Simulation summary

DFT (r2SCAN) predicts that In2SnSTe2 in P3m1 has a volume of 29 Å³/atom.

hybrid DFT (HSE06) gives Ta4Au in Fmmm (-3% biaxial strain in the (010) plane) a volume of 17 Å³/atom.

HSE06+D3(BJ) gives 3R-NbS2 (+1% isotropic strain within the (0001) plane) a volume of 18 Å³/atom.

Experimentally, Ga2O3 (C2/m) at ambient pressure has a volume of 10.44 Å³/atom (273 K, diffraction). DFT (r2SCAN) predicts that β-Ga2O3 in C2/m (at p = 15 GPa) has a volume of 10 Å³/atom.

PET-OMAD-S (machine-learned potential) gives HfTaVSi6 in P2 a volume of 14 Å³/atom.

DFT (r2SCAN) predicts that AlAuTi in Cmcm has a volume of 16 Å³/atom.

r2SCANh+SOC predicts that AlInGaBSb2As2 in Pm has a volume of 24 Å³/atom.

r2SCAN+D3(BJ) predicts that Te2Zr in P63mc has a volume of 31 Å³/atom.

MACE-MPA-0 (machine-learned potential) predicts that BeCdSe2 in Pna21 has a volume of 23 Å³/atom.

Measurements on unstrained MgV2O6 (C2/m) find a volume of 11.28 Å³/atom (diffraction). PET-MAD-S 1.6+D3(BJ) (machine-learned potential) gives MgV2O6 in C2/m (+1.6% biaxial strain in the (001) plane) a volume of 13 Å³/atom.

DFT (PBEsol) predicts that RbSnH in Ama2 has a volume of 29 Å³/atom.

DFT (r2SCAN) gives Au4PdSn in C2/m a volume of 18 Å³/atom.

DFT (r2SCAN) predicts that Pd2Re in Cmcm has a volume of 15 Å³/atom.

DFT (LDA) predicts that In2ZrCl6 in P-3m1 has a volume of 25 Å³/atom.

r2SCAN+SOC predicts that Cl5Cs2Zn in P4/mmm has a volume of 32 Å³/atom.

PET-OMAD-S (machine-learned potential) predicts that As3Cu2PY2Zn2 in Cm (+2% isotropic strain within the (001) plane) has a volume of 19 Å³/atom.

DFT (PBEsol) gives AlGa3P2Sb2 in P3m1 (-2% strain applied along the [11-20] axis) a volume of 24 Å³/atom.

In the lab, CuI (F-43m) shows a volume of 29.08 Å³/atom (diffraction). r2SCAN+rVV10 predicts that CuI in P-3m1 has a volume of 26 Å³/atom.

DFT (PBEsol) predicts that PSc3Te2 in I4/mmm has a volume of 22 Å³/atom.

PET-MAD-S 1.6 (machine-learned potential) predicts that Pd3PtSr2 in R-3m (-0.8% isotropic strain within the (10-10) plane) has a volume of 20 Å³/atom.

DFT (r2SCAN) gives AlB2-type B2Nb in P6/mmm a volume of 9 Å³/atom.

r2SCAN+SOC gives AuIrTi4 in P4/mmm a volume of 16 Å³/atom.

DFT (r2SCAN) gives N4NbTi3 in I4/mmm a volume of 10 Å³/atom.

DFT (r2SCAN) gives Ga2Li2SSe3 in C2 a volume of 22 Å³/atom.